r2SCAN+rVV10 predicts that CdGa2SnAs4 (space group I-42m) has a bulk modulus of 65 GPa.

r2SCAN gives trigonal Co4Ge6Mn (space group P-3m1) a net magnetization of 0.0 μB/atom.

r2SCAN+rVV10 predicts that tetragonal As4CCd2Si (space group I-4) has a density ρ of 5.61 g cm⁻³, a decomposition energy ΔEd (compound minus competing phases) of 366 meV per atom and an energy of cohesion of 3.24 eV/atom.

r2SCANh gives V2SiO5 (space group P-1) (remark: the magnetic order is undecided) a maximum on-site magnetic moment of 1.53 Bohr magnetons, a saturation magnetization of 0.00 T and an energy by which FM order is favored over the best competing order of -40 meV per magnetic atom.

r2SCAN gives cubic AcCaZn2 (space group Fm-3m) a net magnetization of 0.0 μB/atom.

DD-RSH-CAM with spin-orbit coupling predicts that monoclinic F8OSb2 (space group P2/c) has a theoretical DD-RSH-CAM direct–fundamental gap difference Eg,dir − Eg of 0.00 eV.

r2SCAN predicts that Au in dilute solid solution in monoclinic Hf3NTi (space group C2/m) has an Au solution enthalpy of 0.27 eV, a solution energy of Au referenced to its chemical potential at saturation of 1.67 eV and a change in crystal volume on incorporating a single gold impurity of -4.8 Å^3.

r2SCAN+D4 predicts that orthorhombic Ge2Se (space group Cmcm) has a density ρ of 5.00 g cm⁻³, a decomposition energy ΔEd (compound minus competing phases) of 40 meV per atom and a total DOS at the Fermi energy of 0.02 per eV per atom.

the Bethe-Salpeter equation (on r2SCAN's bands) predicts that Ca3Ta2O8 (space group I41/a) (gap: HSE06) has a S1 exciton binding energy (BSE) of 1.283 eV, an energy of the first bright exciton relative to the lowest singlet exciton of 239 meV, an energy of the first non-dark singlet exciton relative to the lowest singlet of 14 meV, a total oscillator strength f_tot of the first bright exciton of 0.14 per nm³, a polarization-maximized oscillator strength of the lowest bright excitonic transition of 0.2 per nm³ and an E(S1) − E(T1) of 293.8 meV.

In experiments on CdSe (wurtzite, P63mc), the band gap is 1.73 eV (at Γ). HSE06 predicts that hexagonal CdSe (cadmium selenide) (space group P63mc) has a theoretical energy band gap of 1.5 eV.

r2SCAN+rVV10 predicts that orthorhombic La5Pb2Ru (space group Pbam) has a shear modulus of 24 GPa and a Young's modulus of 61 GPa.

r2SCAN predicts that CuPt-ordered AlAs2Ga (space group R3m) has a r2SCAN electronic dielectric constant of 9.79.

r2SCAN predicts that the (20-1) surface of RbMn4O8 (space group C2/m) has a work function of 4.1 eV.

a hydrogen-like model (on r2SCAN's band mass) gives Li in an interstitial position in monoclinic AlGa2InO6 (space group C2/c) (remark: a hydrogen-like estimate) a donor ionization energy of 0.04 eV and a deepest defect level measured from the nearest band edge of 0.04 eV.

G0W0 from r2SCAN predicts that triclinic Cl18K2Nb5SbSr (space group P1) (start: r²SCAN) has a smallest direct energy gap from single-shot GW with r²SCAN orbitals and eigenvalues of 2.25 eV and an energy of the minimum direct gap above Eg in r²SCAN-based G₀W₀ of 0.02 eV.

r2SCAN gives a neutral O vacancy in Sr5Nb8O24 (space group Pm-3m) (O-rich) an E_f of 5.8 eV.

r2SCAN predicts that orthorhombic C2CoTb (space group Amm2) has a formation energy per atom of -0.4 eV/atom.

r2SCAN+rVV10 gives Sr2Bi2Se5 (space group P-3m1) a shear modulus of 23 GPa and a Young's modulus of 58 GPa.

r2SCAN predicts that orthorhombic C2TiV2 (space group Immm) (along: 0 0 1) has a theoretical tensile strength of 49.0 GPa and an ε at σ_max in tension of 32 %.

In experiments on In(OH)3 (Im-3), the band gap is 5.15 eV. In experiments on In(OH)3 (cubic, Im-3), the band gap is 4.99 eV (powder, UV-vis diffuse reflectance). HSE06 predicts that rhombohedral In(OH)3 (indium(III) hydroxide) (space group R-3) has a theoretical minimum direct band gap of 4.75 eV and a theoretical band-gap energy (incl. SOC) of 4.63 eV.

r2SCAN+rVV10 predicts that orthorhombic BiCuPtS3 (space group P212121) has a density ρ of 7.87 g cm⁻³, a decomposition energy ΔEd (compound minus competing phases) of -50 meV per atom and an energy of cohesion of 4.12 eV/atom.

the study of adsorption in BEEF-vdW (on RPBE's structures) gives the (100) surface of Hf3CSb (space group Cmcm) a σ(E_ads) of OH from the BEEF-vdW ensemble of 0.20 eV.

optB86b-vdW predicts that the (001) surface of SbTeSe4 (space group P2/m) has a work function of 5.5 eV.

r2SCAN gives hexagonal SbTi15 (space group P-6m2) (treated as non-magnetic) a density ρ of 5.00 g cm⁻³, an energy of cohesion of 4.62 eV/atom and a total DOS at the Fermi energy of 1.182 per eV per atom.